DFT results

r²SCAN+U gives Mn3 Na1 O6 (space group Cmcm, No. 63) a formation enthalpy of -1.95 eV atom⁻¹. DFT-PBE predicts that Mn1 O6 Ta3 (space group P63/mcm, No. 193) has a formation enthalpy of -2.20 eV atom⁻¹. DFT-PBE predicts that B2 C2 Eu1 (space group I4/mcm, No. 140) has a formation enthalpy of -0.38 eV atom⁻¹. DFT-r2SCAN predicts that In2 Li3 Lu1 Pb2 (space group Pmmm, No. 47) has a formation enthalpy of -0.29 eV atom⁻¹. r²SCAN+rVV10 gives BiMgO2Cl (space group P21/m) a formation enthalpy of -2.02 eV atom⁻¹. Experimentally, FeVO4 (P-1) has a formation enthalpy of -277.72 kcal/mol (298 K). DFT-HSE06 predicts that iron vanadate (space group Cc, No. 9) has a formation enthalpy of -2.04 eV atom⁻¹. r²SCAN+U predicts that Cr1 O5 Si1 Ti1 (space group C2, No. 5) has a formation enthalpy of -2.89 eV atom⁻¹. Experimentally, Pd0.9In0.1 (alloy, Fm-3m) has a formation enthalpy of -22.61 kJ/mol (320 K, liquid-tin solution calorimetry). DFT-PBE gives In1 Pd9 (space group I4/mmm, No. 139) a formation enthalpy of -0.07 eV atom⁻¹. DFT-r2SCAN predicts that NaGeSbO5 (space group C2/c) has a formation enthalpy of -1.82 eV atom⁻¹. DFT-r2SCAN gives Al3 Nb2 Os1 (space group P63/mmc, No. 194) a formation enthalpy of -0.51 eV atom⁻¹. DFT-r2SCAN predicts that Ca1 O6 Re2 (space group P21/c, No. 14) has a formation enthalpy of -2.10 eV atom⁻¹. r²SCAN+U+rVV10 predicts that Br1 Cr1 O3 Sr2 (space group P4/nmm, No. 129) has a formation enthalpy of -2.76 eV atom⁻¹. DFT-r2SCAN predicts that Ni5B (space group Cmcm) has a formation enthalpy of -0.09 eV atom⁻¹. r²SCAN+rVV10 predicts that Rb2SeCl6 (space group Fm-3m) has a formation enthalpy of -1.41 eV atom⁻¹. Experiment gives MoI3 (phase not stated) a formation enthalpy of -113 kJ/mol. r²SCAN+rVV10 gives molybdenum triiodide (space group R-3, No. 148) a formation enthalpy of -0.37 eV atom⁻¹. rev-vdW-DF2 gives TlIrO3 (space group R-3) a formation enthalpy of -0.83 eV atom⁻¹. r²SCAN+rVV10 predicts that Au1 Cu1 S1 (space group Cmcm, No. 63) has a formation enthalpy of -0.11 eV atom⁻¹. In the lab, SrCO3 (strontianite, Pnma) shows a formation enthalpy of -1216 kJ/mol (298.15 K). DFT-PBE gives strontium carbonate (space group R32, No. 155) a formation enthalpy of -2.26 eV atom⁻¹. r²SCAN+rVV10 predicts that CsPb2FeO6 (space group C2/m) has a formation enthalpy of -1.26 eV atom⁻¹. DFT-r2SCAN predicts that Ir1 Li4 O6 Zn1 (space group Cm, No. 8) has a formation enthalpy of -1.61 eV atom⁻¹. r²SCAN+rVV10 predicts that Au1 Cl1 Sr1 (space group P4/nmm, No. 129) has a formation enthalpy of -1.57 eV atom⁻¹. Measurements on CrF3 (hexagonal, R-3c) find a formation enthalpy of -1159 kJ/mol (298 K). r²SCAN+U gives CrF3 (space group P42/mnm) a formation enthalpy of -3.01 eV atom⁻¹. r²SCAN+rVV10 predicts that Au1 Ce1 Rb1 Se3 (space group Cmcm, No. 63) has a formation enthalpy of -1.39 eV atom⁻¹. DFT-r2SCAN gives Al2 Ce1 Pt2 (space group P4/nmm, No. 129) a formation enthalpy of -1.17 eV atom⁻¹.